First-principles data

TiRhCuGa (space group No. 216), -2.4% biaxial strain in the (111) plane
functional: rMS-RPBEl
DOS near E_F (about ±0.2 eV): 0.725 states/eV per atom
mean magnitude of the group velocity on the Fermi surface: 3.105 10⁵ m/s
E_strained − E_unstrained: 15.22 meV per atom
average in-plane normal stress (+ tensile, − compressive): -7.376 GPa

silver thioaluminate (space group No. 156), -1.5% biaxial strain in the (0001) plane
functional: HSE06
computed minimum direct energy gap: 2.818 eV
experiment: unstrained AgAlS2 (chalcopyrite, I-42d): band gap 3.13 eV

Fe2NiPd (space group No. 65), on the lattice of Fe2PtPd
functional: HSE06
computed electronic band gap: 0.00 eV

MgAl2TiO6 (space group R3), -1.2% uniaxial strain along [0001]
functional: HSE06
lowest ω_opt(Γ) (< 0 if imaginary): 253.8 cm-1

Na3MoO3F3 (space group R3)
functional: r2SCAN+D3(BJ)-ATM
orientationally averaged electronic relative permittivity ε_r,∞: 2.450
orientationally averaged refractive index in the long-wavelength limit: 1.565
extraordinary minus ordinary refractive index: -0.091

zinc monosulfide (space group No. 156)
functional: r2SCAN
remark: without LO-TO splitting
maximum zone-center phonon frequency (no LO-TO splitting): 342 cm-1
experiment: ZnS (F-43m): highest zone-centre phonon 276.9 cm⁻¹ (inelastic neutron scattering at room temperature)

V4CrFe (space group No. 123), +2% biaxial strain in the (001) plane
functional: r2SCAN
average volume per atom: 12.6 Å³/atom

Ti3Ru (space group No. 123)
functional: r2SCAN
enthalpy of formation: -0.40 eV per atom

Li2O (space group Fm-3m)
functional: HSE06
computed minimum direct energy gap: 7.161 eV

V3MoO6 (space group No. 146)
functional: r2SCAN+D3(BJ)
remark: doubtful
enthalpy of formation: -2.43 eV per atom

EuGe2-type barium silicide
functional: HSE06
DOS near E_F (about ±0.2 eV): 0.202 states/eV per atom
mean magnitude of the group velocity on the Fermi surface: 6.208 10⁵ m/s

ferroelectric orthorhombic hafnium(IV) oxide, -1.5% uniaxial strain along [001]
functional: r2SCAN
average volume per atom: 10.9 Å³/atom
experiment: unstrained HfO2 (P21/c): volume 11.53 Å³/atom (diffraction)

Mg2Sc2MoWO8 (space group No. 12), -1.5% uniaxial strain along [010]
functional: vdW-DF2
remark: not the ground state; doubtful: the run may have ended in a false, metastable or unconverged electronic or spin state
net spin moment: 0.01 μB/atom

B20 PtAl (space group P213), +1.2% uniaxial strain along [111]
functional: TPSS
average volume per atom: 14.7 Å³/atom

Sc2PBi (space group P63/mmc)
functional: r2SCAN
computed electronic band gap: 0.00 eV

KCuH2 (space group No. 122)
functional: r2SCAN
remark: doubtful
average electron effective mass: 0.41 m_0

MoVSe2Te2 (space group No. 156)
functional: LAK
net spin moment: 0.17 μB/atom

BSF (space group No. 38)
functional: HSE06+D3
remark: doubtful: two programs disagree under rVV10
length of lattice vector b: 6.668 angstrom
c lattice constant: 5.569 angstrom

YCoSi2 (space group No. 63), on the lattice of LaCoSi2
functional: AM05+SOC
computed electronic band gap: 0.00 eV

MgZn2Sb2 (space group No. 164)
functional: PET-OMat-S (machine-learned potential)
enthalpy of formation: -0.11 eV per atom

Ti2AgNiAl2 (space group No. 187)
functional: LAK
DOS near E_F (about ±0.2 eV): 0.902 states/eV per atom

bismuth oxyselenide (space group No. 139), at 2.5 GPa
functional: DD-r2SCANH
computed electronic band gap: 1.30 eV

Cu2CdSiS3Se (space group No. 8)
functional: PBEsol
speed of sound (shear waves, polycrystal): 2.490 km/s
elastic Debye temperature θ_D: 309.7 K

GeS2 (space group Ibam), on the lattice of SiS2
functional: r2SCAN0
computed electronic band gap: 3.78 eV
experiment: unstrained GeS2 (amorphous): optical gap 3.07 eV

Cd2SnGeN4 (space group No. 82)
functional: HSE06
elastic stiffness coefficient c13: 127.2 GPa
elastic stiffness coefficient c33: 181.2 GPa
elastic stiffness coefficient c44: 97.09 GPa
Poisson's ratio from the Hill-averaged bulk and shear moduli: 0.310
longitudinal wave velocity of the polycrystalline aggregate: 5.854 km/s
speed of sound (shear waves, polycrystal): 3.071 km/s

half-Heusler lithium zinc phosphide, -2% biaxial strain in the (111) plane
functional: SevenNet-l3i5 (machine-learned potential)
E_strained − E_unstrained: 6.067 meV per atom
average in-plane normal stress (+ tensile, − compressive): -3.165 GPa

BaCu2 (space group No. 191)
functional: LDA
average volume per atom: 22.6 Å³/atom

AuTaF6 (space group No. 132)
functional: BLYP
remark: doubtful: it includes the strain energy of another functional's geometry
enthalpy of formation: -2.58 eV per atom

strontium monotelluride (space group No. 194)
functional: PBEsol
average volume per atom: 36.7 Å³/atom

V5Ga (space group No. 65)
functional: PET-MAD-S 1.6 (machine-learned potential)
average volume per atom: 13.5 Å³/atom

Fr4Na4Te3Se (space group No. 107), +2% uniaxial strain along [110]
functional: HSE06
computed minimum direct energy gap: 2.465 eV
E_strained − E_unstrained: 1.034 meV per atom
stress along the uniaxial loading direction (positive for tension): 0.433 GPa

half-Heusler TiPtGe (space group F-43m), -0.75% uniaxial strain along [110]
functional: r2SCAN
E_strained − E_unstrained: 0.573 meV per atom
stress along the uniaxial loading direction (positive for tension): -1.388 GPa